formula	symmetry	case	method	remark	calculated electronic band gap [eV]	experiment
ordered In0.4Ga0.2Al0.4N	R3m	-	DD-r2SCANH	-	2.4	-
ordered Ge0.25Si0.75	P-4m2	[100], [001] shear strain component = +1.5%	PBEsol+SOC	-	0.2	-
In3SbTe2	C2/m	-	OFR2	-	0.0	-
stannite-type copper manganese tin selenide	-	-	hybrid DFT (HSE06)	doubtful	0.8	Cu2MnSnSe4 (kesterite, I-4): band gap = 0.88 eV (direct)
BaSiF6	Fm-3m	+4.5% biaxial strain in the (001) plane, other dimensions held	DFT-PBEsol	-	6.6	-
ordered Zn0.5Cd0.5S0.5Se0.5	Cm	-	DFT (r2SCAN)	-	1.6	Zn0.5Cd0.5S0.5Se0.5 (wurtzite, P63mc): band gap = 2.45 eV (film, 300 K, optical transmission)
AgCd2InS4	I-42m	at a pressure of 1.5 GPa	PBE0	-	2.5	-
CuPN2	I-42d	-	hybrid DFT (HSE06)	-	3.3	-
YTlSe2	P63/mmc	+1% biaxial strain in the (0001) plane	DFT-PBEsol	-	1.1	-
Zr2Si3C5	Imm2	constrained to the Ti2Si3C5 lattice	hybrid DFT (HSE06)	-	1.1	-
2H-tungsten diselenide	-	[1-100], [11-20] shear strain component = +2.25%	rVV10	-	0.9	unstrained WSe2 (P63/mmc): band gap = 1.2 eV (indirect)
indium vanadate (InVO4)	Cmcm	[010], [001] shear strain component = +1.5%	evGW0@r2SCAN	-	6.0	-
CuSnAsTe	R3m	-	r2SCAN+SOC	-	0.0	-
CrGa2S4	P-3m1	+1.5% biaxial strain in the (0001) plane, other dimensions held	rVV10	-	0.0	-
chalcopyrite zinc silicon arsenide	-	-	DD-RSH-CAM	-	1.7	band gap = 1.7 eV (chalcopyrite, 298 K)
Y3AsTe2	P-3m1	-0.75% isotropic strain within the (0001) plane	TM	-	0.0	-
Sr2Pd2Ag	C2/m	-	DFT-PBEsol	-	0.0	-
AlBAs2	R3m	at 5 GPa	r2SCAN+D3(BJ)	-	0.7	-
Ba2NF	R-3m	-	DD-r2SCANH	-	2.3	-
ordered K1.5Rb0.5AgBi	Pm	-	LC-ωPBE	-	5.2	-
Cs2SeI4	I4/mmm	-	DFT (LDA)	-	1.3	-
ordered Ti2Sn0.5Ge0.5AsTe2	I-42m	-	HSE06+D3(BJ)	-	0.0	-
AgCNTe	Pnnm	-	GW (G₀W₀@HSE06)	-	3.5	-
ordered In0.25Al0.75N	Amm2	ε_biax = +3% in the (001) plane, all other strains zero	hybrid DFT (HSE06)	-	2.9	-